First-principles data

| compound | symmetry | system | experimental value | method | calculated band gap [eV] |
|---|---|---|---|---|---|
| Ga2PAs | P21/m | - | Ga2PAs (alloy, F-43m): band gap = 2.0 eV (300 K) | DFT-HSE06 | 1.1 |
| CoPt2(10-10) | P-62m | film 12.6 angstroms in thickness | - | DFT-HSE06 | 0.0 |